Simulation summary

Sn2SiGeO8 in Immm, No. 71
functional: PBE
cell volume per atom: 10.7 A^3/atom

Cu2Ag2SO in Cmm2
functional: MACE-MPA-0 (machine-learned potential)
cell volume per atom: 19.4 A^3/atom

BiAsFeAlO6 in R3
functional: PET-OMat-S (machine-learned potential)
cell volume per atom: 12.7 A^3/atom

In2Ga2ScAlN6 in P1, No. 1
functional: PET-OMat-S+D3(BJ) (machine-learned potential)
cell volume per atom: 13.0 A^3/atom

bismuth oxyselenide (Bi2O2Se) in I4/mmm, No. 139
functional: PBE
cell volume per atom: 19.1 A^3/atom
expt.: volume 18.49 Å³/atom (diffraction)

ordered Hf0.5Zr0.5N in Pmmn, No. 59
functional: PET-OMAD-S (machine-learned potential)
cell volume per atom: 11.5 A^3/atom

IrCo4 in C2/m, No. 12
functional: PBE
cell volume per atom: 11.8 A^3/atom

fluorite-type cobalt disilicide in Fm-3m, No. 225
functional: PBEsol
cell volume per atom: 12.5 A^3/atom
expt.: volume 12.87 Å³/atom (diffraction)

Rb2HgO2 in Fmmm, No. 69
functional: PBEsol
cell volume per atom: 24.1 A^3/atom
expt.: Rb2HgO2 (I4/mmm): volume 24.20 Å³/atom (diffraction)

B2 RuAl in Pm-3m
functional: AM05
cell volume per atom: 13.2 A^3/atom
expt.: volume 13.39 Å³/atom (diffraction)

MnP-type nickel monosilicide in Pnma, No. 62
functional: PBE
cell volume per atom: 12.2 A^3/atom
expt.: volume 12.09 Å³/atom (diffraction)

HfSi2N4 in Pm, No. 6
functional: PET-OMat-S+D3(BJ) (machine-learned potential)
cell volume per atom: 12.2 A^3/atom

zincblende magnesium selenide
functional: rSCAN
cell volume per atom: 26.1 A^3/atom

TlGaTe2 in I4/mcm
functional: PBE
cell volume per atom: 32.3 A^3/atom
expt.: volume 30.48 Å³/atom (diffraction)

HfTiO4 in P21212
functional: r2SCAN
cell volume per atom: 11.2 A^3/atom

ordered GaAs0.2Sb0.8 in Imm2, No. 44
functional: MACE-MPA-0 (machine-learned potential)
cell volume per atom: 28.6 A^3/atom

Sc2AsPO8 in I-4m2, No. 119
functional: r2SCAN
cell volume per atom: 11.0 A^3/atom

CsCl-type GdCd in Pm-3m
functional: PBEsol
cell volume per atom: 25.6 A^3/atom

Al2AsSb in P3m1
functional: PBEsol
cell volume per atom: 26.0 A^3/atom

elpasolite Rb2NaCoF6
functional: PBE
cell volume per atom: 15.8 A^3/atom

ordered NiP0.5As0.5 in P-6m2, No. 187
functional: LDA
cell volume per atom: 12.7 A^3/atom

SnSi5Ge5C in Cm, No. 8
functional: PBEsol
cell volume per atom: 20.3 A^3/atom

rock-salt indium nitride
functional: optB88-vdW
cell volume per atom: 13.3 A^3/atom
expt.: InN (P63mc): volume 15.39 Å³/atom (diffraction)

Li8SbAsV2O12 in C2
functional: PET-OMat-S (machine-learned potential)
remark: not the ground state
cell volume per atom: 9.4 A^3/atom